MACE-MPA-0 (machine-learned potential) predicts that aluminum at the cadmium position (Al_Cd) (site 2 of 4) in Cd4Mg2S5Se in Cm, no. 8 (1/12 substitution) has a substitution energy of -0.53 eV.
HSE06 gives NiSi in Pmmn, no. 59 an elastic Debye temperature of 553.8 K. Measurements on NiSi (Pnma) find a Debye temperature of 497 K (single crystal, calorimetric, T^3 term of the low-temperature specific heat).